SrCuO$_{6}$I [P312], uniaxial [1-100] strain of +0.75% / HISS (remark: without LO-TO splitting) / highest zone-center phonon: 778 cm⁻¹
ScSbNi$_{2}$O$_{6}$ [R3], biaxially strained by -1.5% in the (11-20) plane / HSE06 (remark: not the ground state; without LO-TO splitting) / highest zone-center phonon: 742 cm⁻¹; vs expt.: unstrained ScSbNi2O6 (R3): highest zone-centre phonon = 723 cm⁻¹ (polycrystal, unpolarised Raman)
Ta$_{2}$Sn$_{2}$S$_{7}$Se [P3m1], uniaxial [11-20] strain of +0.75% / rVV10 (remark: without LO-TO splitting) / highest zone-center phonon: 353 cm⁻¹
Sr2CaSe3 [P-3m1] / PBEsol (remark: without LO-TO splitting) / highest zone-center phonon: 230 cm⁻¹
Ca3GaN3 [P4/mmm] / PBEsol (remark: without LO-TO splitting) / highest zone-center phonon: 802 cm⁻¹
orthorhombic VIr, uniaxial [100] strain of -0.5% / HSE06 (remark: without LO-TO splitting) / highest zone-center phonon: 397 cm⁻¹
InPdAu6 [I4/mmm] / PET-OMat-S (machine-learned potential) (remark: without LO-TO splitting) / highest zone-center phonon: 141 cm⁻¹
In$_{2}$SeS [P3m1] / HSE06+D3 (remark: without LO-TO splitting) / highest zone-center phonon: 281 cm⁻¹
Cs$_{2}$TiF$_{4}$Cl$_{2}$ [C2/m], P = 1 GPa / PBEsol (remark: without LO-TO splitting) / highest zone-center phonon: 582 cm⁻¹
Ga$_{4}$Te$_{3}$Se$_{3}$ [P1], P = 2 GPa / PBEsol (remark: without LO-TO splitting) / highest zone-center phonon: 274 cm⁻¹
Zr$_{2}$SSe$_{2}$Te [P3m1] / rVV10 (remark: without LO-TO splitting) / highest zone-center phonon: 288 cm⁻¹
TiAgAu [I4mm] / PBEsol (remark: without LO-TO splitting) / highest zone-center phonon: 231 cm⁻¹
tin(II) bromide (SnBr$_{2}$) [C2/m], uniaxial [100] strain of -0.75% / rVV10 (remark: without LO-TO splitting) / highest zone-center phonon: 153 cm⁻¹
Ba4AsTe2I [I4/mmm], on the lattice of Ba4SbTe2I / r2SCAN (remark: without LO-TO splitting) / highest zone-center phonon: 148 cm⁻¹
HgZn$_{3}$S$_{4}$ [Cm], P = 0.5 GPa / Stillinger-Weber (force field) (remark: without LO-TO splitting) / highest zone-center phonon: 464 cm⁻¹
In$_{5}$GaS$_{8}$ [I-4], uniaxial [110] strain of -2% / r2SCAN (remark: doubtful: the cell's symmetry or starting geometry may have kept it from a lower structure; without LO-TO splitting) / highest zone-center phonon: 333 cm⁻¹